Task: estimate the DFT-HSE06 result for Sr3TiSiO7 (I4mm) (remark: doubtful).
Answer: hole mass (harmonic mean over directions) 4.967 m_e

Task: estimate the DFT-PBEsol result for Ta4Al23 (P63/mmc).
Answer: elastic constant C44 45.14 GPa, Poisson's ratio (Hill average) 0.260, longitudinal speed of sound in a polycrystal 6.152 km/s, transverse speed of sound in a polycrystal 3.503 km/s and elastic Debye temperature 450.0 K

Task: estimate the DFT-r2SCAN result for Ba₂Si₃O₈ (dibarium trisilicate) (P2₁) (+0.75% isotropic strain within the (001) plane).
Answer: lowest optical phonon at the zone centre (negative if imaginary) 48.21 cm⁻¹, mean electronic relative permittivity 2.673 and long-wavelength refractive index (mean over directions) 1.635
When unstrained Ba2Si3O8 (orthorhombic) is measured, the refractive index is 1.62 (single crystal, at 589 nm, least principal value).

Task: estimate the HSE06+D3(BJ) result for Sn₂NbS₆ (C2/m) (uniaxially strained by +1.5% along [001]).
Answer: theoretical band gap 0.00 eV

Task: estimate the PBEsol+DMFT result for NiAl₃Co₄ (Immm) (with the lattice vectors of Co₄Pt₃Ni).
Answer: theoretical band gap 0.00 eV

Task: estimate the DFT-r2SCAN result for Y8AsP3Sb4 (I4/mmm).
Answer: lattice constant a 8.455 Å, lattice constant c 11.97 Å, density 5.300 g/cm³ and mean distance to the nearest neighbour 2.980 Å

Task: estimate the DFT (LDA) result for Zr2Mn (I4/mmm).
Answer: lowest optical phonon at the zone centre (negative if imaginary) 113.0 cm⁻¹

Q: What does DFT-PBEsol give for Al₂AgLiSe₄ (I-42m)?
A: The static permittivity is 8.4.

Task: estimate the DFT-PBEsol result for double perovskite Ba2CdWO6 (Fm-3m) (at 3 GPa).
Answer: static permittivity 36.6

Task: estimate the LDA (VWN) result for AlV₄B₅ (Amm2).
Answer: density of states within about 0.2 eV of the Fermi level 0.473 states/eV per atom

Task: estimate the DFT-r2SCAN result for Sc₆TeSe (Amm2) (+3% isotropic strain within the (001) plane).
Answer: volume 23.4 Å³/atom

Task: estimate the HSE06+D3(BJ) result for SbPOCl₈ (Pnma) (external pressure of 1 GPa).
Answer: volume 24.1 Å³/atom
In the lab, SbPOCl8 (Pnma) at ambient pressure shows a volume of 26.86 Å³/atom (diffraction).

Q: What does DFT-PBEsol give for rutile magnesium fluoride (+3% (110) biaxial strain, out-of-plane dimension fixed)?
A: The lowest optical phonon at the zone centre (negative if imaginary) is 104.0 cm⁻¹, the mean electronic relative permittivity is 2.031 and the long-wavelength refractive index (mean over directions) is 1.425.
In experiments on unstrained MgF2 (P42/mnm), the refractive index is 1.38 (at 500 nm). In experiments on unstrained MgF2 (rutile, P42/mnm), the electronic permittivity is 1.91.

Task: estimate the mTASK result for C₃H₉In (P4₂/n) (external pressure of 1.5 GPa).
Answer: mean electron mass 1.32 m_e

Task: estimate the DFT-PBEsol result for AgCo (R-3m) (FM ordering).
Answer: volume 13.7 Å³/atom

Q: What does MACE-MPA-0 (machine-learned potential) give for MgCo4Zn3 (P4/mmm) (remark: doubtful: it relaxed to a cell whose proportions differ from the given one's by over 8%)?
A: The lowest optical phonon at the zone centre (negative if imaginary) is -34.44 cm⁻¹.

Task: estimate the HSE06+D3(BJ) result for V₂ZrHfSe₈ (P2/m).
Answer: largest spin moment on one atom 1.401 μB

Task: estimate the optPBE-vdW result for Ga₆NP₄As (P3m1) (external pressure of 7.5 GPa).
Answer: volume 18.4 Å³/atom

Q: What does optB88-vdW+SOC give for Al₂Ru₇ (P-3m1)?
A: The net moment is 0.16 μB/atom.

Task: estimate the AM05 result for IrTa₄ (I4/m).
Answer: density of states within about 0.2 eV of the Fermi level 0.591 states/eV per atom

Task: estimate the rVV10 result for Pt₂V₂S₆TeSe (P1) (ISPIN = 1).
Answer: theoretical band gap 0.00 eV

Task: estimate the DFT-PBEsol result for RhSiS (P2₁/c).
Answer: energy of formation -0.67 eV/atom

Q: What does DFT-r2SCAN give for Rh₂MnSe₄ (C2/m)?
A: The volume is 19.9 Å³/atom.

Q: What does DFT-r2SCAN give for Na2Li2TaO4 (C2/m)?
A: The density is 4.806 g/cm³, the mean distance to the nearest neighbour is 2.072 Å, the lattice constant a is 11.14 Å, the lattice constant b is 3.053 Å, the lattice constant c is 7.761 Å and the β of the conventional cell is 127.1 °.